PdHg2Zn (space group Pmm2); PET-OMat-S (machine-learned potential); volume per atom 18.9 Å3/atom
WAsI (space group P-6m2); LDA (VWN); DOS within ~0.2 eV of EF 0.847 states/eV per atom
LiV2Bi3O8 (space group Cm); r²SCAN; largest local magnetic moment (spin contribution) 2.550 μB
MgSnCSe (space group R3m), -2.4% uniaxial strain along [11-20], other dimensions held; MACE-MPA-0 (machine-learned potential); strain energy 4.291 meV/atom; longitudinal stress in uniaxial tension (+) or compression (−) -2.761 GPa
BAlAsSb (space group P3m1); r2SCAN+rVV10; volume per atom 20.6 Å3/atom
L11 PtCu (space group R-3m), -1% biaxial strain in the (0001) plane; PBE; volume per atom 13.9 Å3/atom
vacancy-ordered double perovskite rubidium hexachlorotellurate, -3.6% biaxial strain in the (001) plane; PBE; mass per unit volume 3.020 g/cm³; avg. NN distance rNN 2.789 angstrom; d_min(Te–first shell) 2.551 angstrom; maximum first-shell bond length around tellurium 2.577 angstrom; strain along the (001) plane normal 3.225 %; vs observed: unstrained Rb2TeCl6 (Fm-3m): density 3.146 g/cm³
PdAgNiIn (space group P3m1); PET-OMat-S (machine-learned potential); compression modulus 103 GPa
CsK7Fe2O6 (space group C2/m); PBE+U; largest local magnetic moment (spin contribution) 3.690 μB
TaW (space group P3m1); r²SCAN; DOS within ~0.2 eV of EF 0.822 states/eV per atom
ZrSi2CGe2 (space group P3m1); PW91; DOS within ~0.2 eV of EF 0.467 states/eV per atom
BaFeO3 (space group Pm-3m), no spin; PBEsol; a-axis lattice constant 3.836 angstrom; mass per unit volume 7.095 g/cm³; avg. NN distance rNN 2.077 angstrom; vs observed: BaFeO3 (cubic perovskite, Pm-3m): a = 3.97 Å (powder); BaFeO3 (perovskite type): density 6.303 g/cm³ (X-ray cell volume)